First-principles data

1. mercury(II) selenide (space group Pnma): r2SCAN+D3(BJ) mean atomic volume 28 Å^3/atom; vs measured: HgSe (F-43m): volume 27.98 Å³/atom (diffraction)
2. W5MoN6 (space group P-6m2): HSE06 hybrid DFT calculated energy band gap 0.0 eV